Computed values

3R-WS2 (R3m), +3% shear strain between [1-100] and [11-20] / r²SCAN+D3(BJ) (remark: doubtful: two programs disagree under rev-vdW-DF2) / phonon thermal conductivity along the c-axis at room temperature: 3.388 W/(m·K); vs lab value: unstrained WS2 (P63/mmc): thermal conductivity = 2.9 W/(m K) (along c, 295 K, frequency-domain thermoreflectance)
Ge1 Si2 (I41/amd, #141) / DFT-PBEsol (remark: doubtful: two programs disagree under PBEsol) / phonon thermal conductivity along the c-axis at room temperature: 44.15 W/(m·K)
Al3 Bi3 Ga2 P2 (R3m, #160) / DFT-r2SCAN (remark: doubtful) / phonon thermal conductivity along the c-axis at room temperature: 7.712 W/(m·K)
Al1 B2 N2 P1 (I-4m2, #119), at 20 GPa / DFT-PBEsol (remark: doubtful: two programs disagree under PBEsol) / phonon thermal conductivity along the c-axis at room temperature: 140.1 W/(m·K)
As4 In7 P3 (R3m, #160) / DFT-PBEsol (remark: doubtful) / phonon thermal conductivity along the c-axis at room temperature: 16.48 W/(m·K)
Cd1 Se2 Zn1 (P3m1, #156), 1 + 1 superlattice / DFT-PBEsol (remark: doubtful: two programs disagree under PBEsol) / phonon thermal conductivity along the c-axis at room temperature: 5.716 W/(m·K)
BSe (boron monoselenide) (R-3m, #166), -0.8% biaxial strain in the (0001) plane / rev-vdW-DF2 (remark: doubtful: the cell may not be fully relaxed) / phonon thermal conductivity along the c-axis at room temperature: 3.010 W/(m·K)
Mg3 Te7 Zn4 (R3m, #160) / DFT-r2SCAN (remark: doubtful) / phonon thermal conductivity along the c-axis at room temperature: 8.471 W/(m·K)
Ga2Al5As5Sb2 (R3m) / DFT-PBEsol (remark: doubtful) / phonon thermal conductivity along the c-axis at room temperature: 12.76 W/(m·K)
Ca1 O6 Te1 Zr1 (P312, #149) / DFT-r2SCAN (remark: doubtful) / phonon thermal conductivity along the c-axis at room temperature: 3.755 W/(m·K)
HfGeO4 (hafnium germanate) (I-4m2, #119) / DFT-PBEsol (remark: doubtful: two programs disagree under PBEsol) / phonon thermal conductivity along the c-axis at room temperature: 9.884 W/(m·K)
r-BN (R3m), at 3 GPa / rev-vdW-DF2 (remark: doubtful) / phonon thermal conductivity along the c-axis at room temperature: 18.84 W/(m·K); vs lab value: BN (hexagonal, P63/mmc) at ambient pressure: thermal conductivity = 1.7 W/(m K) (polycrystal, along c, 298 K, pyrolytic BN, textured)